Calculations on SnZnSeTe [P3m1, no. 156] with PBEsol yield a heat of formation of -0.29 eV atom⁻¹.

With PBEsol, we obtain for ZrTiSiGe [Pm, no. 6] a volume per atom of 16.5 A^3/atom.

Experiment gives BN (P63/mmc) a C33 of 18.7 GPa (hexagonal, pyrolytic), a C44 of 7.7 GPa (hexagonal layered, inelastic x-ray scattering) and a Poisson's ratio of 0.2 (hexagonal (h-BN)). Calculations on h-BN with rev-vdW-DF2 yield an elastic constant C33 of 36.21 GPa, an elastic constant C44 of 3.93 GPa and a Hill-averaged Poisson ratio of 0.226.

With RPBE, we obtain for Mn₃SnP [R3̄m, no. 166] a magnetic moment per atom of 0.00 Bohr magnetons per atom.

With PBEsol, we obtain for CoIn2TiN4 [P-6m2] a DOS within ~0.2 eV of EF of 0.317 states/eV per atom, a spin polarization around the Fermi energy of -57.54 % and a max. atomic spin moment ms of 1.788 μ_B.

Calculations on MgZnSi2O6 [R3] with GW (G0W0@PBE) yield a calculated direct gap Eg,dir of 7.615 eV.

With r2SCAN, we obtain for AlB₃N₂As₂ [Pmm2, no. 25] (at a pressure of 4 GPa) (remark: doubtful) a harmonic mean of the directional hole effective masses of 0.383 m_e.

With non-SCC DFTB+LJ (tight binding), we obtain for a 2D sheet of MoS₂ (biaxial in-plane strain ε = +1.2%) a me* of 0.57 m_e.

Calculations on Ta₂SiGe₃ [Amm2, no. 38] with PBE+SOC yield a DOS within ~0.2 eV of EF of 0.281 states/eV per atom.

With SevenNet-l3i5 (machine-learned potential), we obtain for TiSn₃O₈ [C222, no. 21] a heat of formation of -1.92 eV atom⁻¹.

With PET-MAD-S 1.6 (machine-learned potential), we obtain for PtInSn [F-43m] (remark: without LO-TO splitting) an ω_max(Γ) of 130 cm^-1.

Calculations on TaNbN₂ [Amm2, no. 38] (uniaxial ε_[100] = +1%, ε⊥ = 0) with r2SCAN yield a DOS within ~0.4 eV of EF of 0.156 states/eV per atom, a strain energy per atom of 2.106 meV atom⁻¹ and a uniaxial stress σ (positive in tension) of 6.687 GPa.

Calculations on ε-FeSi (at a pressure of 8 GPa) with PBE yield a frequency of the lowest Γ-point optical mode (negative values denote imaginary frequencies) of 216.1 cm^-1.

Calculations on YLuSi₂O₇ [C2, no. 5] with MACE-MPA-0+D3(BJ) (machine-learned potential) (remark: without LO-TO splitting) yield an ω_max(Γ) of 1051 cm^-1.

Calculations on W₂Se₃Te [P3m1, no. 156] with r2SCAN yield a me* of 0.49 m_e.

As measured, H2CdO2 (P-3m1) has a = 3.47 Å (brucite) and a density of 4.79 g/cm³ (given as specific gravity). Calculations on beta-H₂CdO₂ with PBE+D3(BJ) yield a cell parameter a of 3.553 Å, a lattice constant c of 4.583 Å, a density ρ of 4.853 g/cc, a mean nearest-neighbor separation of 1.247 Å and a shortest interatomic distance involving Cd of 2.331 Å.